{"compound": "Co3PdMn2", "space_group": "P3m1", "system": "+4.5% shear strain between [0001] and [11-20]", "method": "r2SCAN meta-GGA", "calculated band gap [eV]": 0.00}
{"compound": "rhombohedral barium titanate", "system": "-1.2% (0001) biaxial strain", "method": "vdW-DF-cx", "volume [Å³ per atom]": 12.6, "experiment": "unstrained BaTiO3 (R3m): volume = 12.84 Å³/atom (diffraction)"}
{"compound": "ZnCdSc4Se8", "space_group": "C2", "method": "PET-MAD-S 1.6 (machine-learned potential)", "volume [Å³ per atom]": 28.9}
{"compound": "CdGe2I6", "space_group": "P-3m1", "method": "PBE0@PBE", "calculated band gap [eV]": 3.22}
{"compound": "Cd2InAsO2", "space_group": "I4/mmm", "method": "MACE-MPA-0 (machine-learned potential)", "lowest Γ-point phonon frequency excluding acoustic modes (imaginary reported as negative) [cm^-1]": -71.47}
{"compound": "In3GaSe4", "space_group": "P3m1", "method": "PET-OMAD-S+D3(BJ) (machine-learned potential)", "isotropic shear modulus μ (Hill approximation) [GPa]": 16.15, "VRH Young's modulus [GPa]": 42.14, "second-order elastic constant C11 [GPa]": 72.56, "second-order elastic constant C12 [GPa]": 28.20, "second-order elastic constant C13 [GPa]": 17.30, "second-order elastic constant C33 [GPa]": 57.17}
{"compound": "VWMo2Si8", "space_group": "I-4m2", "method": "AM05", "calculated band gap [eV]": 0.00}
{"compound": "CoCrS2I2", "system": "two-dimensional (2D) nanosheet, lattice fixed to that of CoCrS2Br2", "method": "optB88-vdW", "electronic DOS in a window of about ±0.2 eV centered on the Fermi energy [states/eV per atom]": 0.393, "spin polarization ratio near the Fermi energy [%]": 15.70, "maximum local spin moment [μB]": 2.942}
{"compound": "Pb2SnTiS6", "space_group": "Amm2", "method": "DFT-LDA", "remark": "doubtful", "directionally averaged hole effective mass (harmonic mean) [m₀]": 1.477}
{"compound": "InGa3Sb4", "space_group": "P-4m2", "method": "PBE0", "calculated band gap [eV]": 1.39, "experiment": "Ga0.75In0.25Sb (alloy, F-43m): band gap = 0.5 eV (polycrystal, 300 K, electrical and optical)"}
{"compound": "SnSi5", "space_group": "P3m1", "method": "r2SCAN meta-GGA", "ΘD (elastic) [K]": 492.9}
{"compound": "Zr3TiN4", "space_group": "P4/mmm", "system": "+0.75% (001) biaxial strain", "method": "PET-MAD-S 1.6 (machine-learned potential)", "energy difference ΔE with respect to the unstrained lattice [meV/atom]": 2.195, "mean biaxial stress (tension positive) [GPa]": 3.971}